formula; space group; system; measured; method; result
K2GeF6; P-3m1; +0.75% uniaxial strain along [0001]; unstrained K2GeF6 (P-3m1): refractive index = 1.381 (at 589 nm, least principal value); DFT-PBEsol; "minimum optical phonon frequency ω_min at the Γ point (imaginary modes negative) 75.64 1/cm; ε_∞ (isotropic average) 2.098; direction-averaged n(0) 1.448; linear birefringence (e-ray index minus o-ray index) -0.014"
BaCdPF; P4/nmm; -; -; DFT-PBEsol; minimum optical phonon frequency ω_min at the Γ point (imaginary modes negative) 58.85 1/cm
HfMoSi2C4; P3m1; -; -; PET-OMat-S (machine-learned potential); minimum optical phonon frequency ω_min at the Γ point (imaginary modes negative) 54.29 1/cm
AuScSe2; I4_1/amd; -; -; PET-MAD-S 1.6 (machine-learned potential); minimum optical phonon frequency ω_min at the Γ point (imaginary modes negative) -45.83 1/cm
GaAlBN3; P3m1; -; -; DFT (r2SCAN); minimum optical phonon frequency ω_min at the Γ point (imaginary modes negative) 146.5 1/cm
GeSi7; Pm; shear strain of +4.5% between the [010] and [100] directions; -; GFN1-xTB (tight binding); minimum optical phonon frequency ω_min at the Γ point (imaginary modes negative) 73.80 1/cm
MnCu7Sb4; Amm2; -; -; PET-OMat-S (machine-learned potential); minimum optical phonon frequency ω_min at the Γ point (imaginary modes negative) 57.40 1/cm
Al2AsSb; P-4m2; +3% isotropic strain within the (001) plane; -; DFT-PBEsol; minimum optical phonon frequency ω_min at the Γ point (imaginary modes negative) 77.55 1/cm
WMoTe4; Pmma; -0.5% uniaxial strain along [001]; -; rVV10; minimum optical phonon frequency ω_min at the Γ point (imaginary modes negative) 21.74 1/cm
monoclinic AlNbO4; C2/m; -1.5% biaxial strain in the (001) plane; -; DFT-PBE; minimum optical phonon frequency ω_min at the Γ point (imaginary modes negative) 125.9 1/cm
NaAg3I4; P-43m; -; -; PET-MAD-S 1.6 (machine-learned potential); minimum optical phonon frequency ω_min at the Γ point (imaginary modes negative) 24.55 1/cm
As2S3; C2/m; -; -; revPBE+D3(BJ); minimum optical phonon frequency ω_min at the Γ point (imaginary modes negative) 73.38 1/cm
B7P3Sb4; R3m; -; -; PET-MAD-S 1.6+D3(BJ) (machine-learned potential); minimum optical phonon frequency ω_min at the Γ point (imaginary modes negative) 60.23 1/cm
Ti2GeO6; C222; [100] axis strained uniaxially by +2.4%; -; DFT-PBEsol; "minimum optical phonon frequency ω_min at the Γ point (imaginary modes negative) -32.32 1/cm; ε_∞ (isotropic average) 3.238; direction-averaged n(0) 1.800"
Al3In; Pm-3m; -; -; DFT (LDA); minimum optical phonon frequency ω_min at the Γ point (imaginary modes negative) 82.38 1/cm
InBNP; P-6m2; -; -; rVV10; minimum optical phonon frequency ω_min at the Γ point (imaginary modes negative) -143.2 1/cm
Sr4ScNbSe8; C2/m; -; -; MACE-MPA-0 (machine-learned potential); minimum optical phonon frequency ω_min at the Γ point (imaginary modes negative) -73.42 1/cm
rock-salt TiC; Fm-3m; -0.75% biaxial strain in the (001) plane; -; DFT-PBEsol; minimum optical phonon frequency ω_min at the Γ point (imaginary modes negative) 532.9 1/cm
Cd2HgSeTe2; P3m1; -; -; Stillinger-Weber (force field); minimum optical phonon frequency ω_min at the Γ point (imaginary modes negative) 40.24 1/cm
Hg2PBr; -; sheet; -; DFT-PBEsol; minimum optical phonon frequency ω_min at the Γ point (imaginary modes negative) 20.33 1/cm
AlCuO2; P6_3/mmc; at the lattice parameters of ScCuO2; unstrained AlCuO2 (R-3m): electronic permittivity = 5.1 (single crystal, in the basal plane, fit to refractive-index dispersion from interference fringes); DFT-PBEsol; "minimum optical phonon frequency ω_min at the Γ point (imaginary modes negative) 80.42 1/cm; ε_∞ (isotropic average) 5.203; direction-averaged n(0) 2.281"
TaSiC2; P3m1; -; -; DFT-PBE; minimum optical phonon frequency ω_min at the Γ point (imaginary modes negative) 52.63 1/cm
YCl3; -; sheet; -; DFT-PBEsol; minimum optical phonon frequency ω_min at the Γ point (imaginary modes negative) 50.68 1/cm
Sn2CSi; P2_1/m; -; -; MACE-MPA-0 (machine-learned potential); minimum optical phonon frequency ω_min at the Γ point (imaginary modes negative) 51.84 1/cm
4H-SiC; P6_3mc; -0.8% isotropic strain within the (0001) plane; unstrained SiC (4-layer polytype, P63mc): electronic permittivity = 6.78 (along c, fit to measured refractive indices); DFT-PBEsol; "minimum optical phonon frequency ω_min at the Γ point (imaginary modes negative) 188.4 1/cm; ε_∞ (isotropic average) 7.180"
RuRhCo2Al4; Pmm2; -; -; PET-OMat-S (machine-learned potential); minimum optical phonon frequency ω_min at the Γ point (imaginary modes negative) 72.60 1/cm
MgSn5Se6; Cmm2; -; -; PET-MAD-S 1.6 (machine-learned potential); minimum optical phonon frequency ω_min at the Γ point (imaginary modes negative) -47.57 1/cm
Zn4Se3Te; P3m1; -; -; DFT-PBEsol; minimum optical phonon frequency ω_min at the Γ point (imaginary modes negative) 36.35 1/cm
Gd2O2Se; I4/mmm; -; -; MACE-MPA-0+D3(BJ) (machine-learned potential); minimum optical phonon frequency ω_min at the Γ point (imaginary modes negative) 72.71 1/cm
Mg2GeSiN4; Pc; at 5 GPa; -; DFT-PBEsol; "minimum optical phonon frequency ω_min at the Γ point (imaginary modes negative) 167.3 1/cm; ε_∞ (isotropic average) 4.660; direction-averaged n(0) 2.159"
CaCdHg6S8; P-42m; -; -; DFT (LDA); minimum optical phonon frequency ω_min at the Γ point (imaginary modes negative) 20.00 1/cm
Sc2InN3; Immm; -; -; DFT-PBE; "minimum optical phonon frequency ω_min at the Γ point (imaginary modes negative) 129.8 1/cm; ε_∞ (isotropic average) 9.572; direction-averaged n(0) 3.094"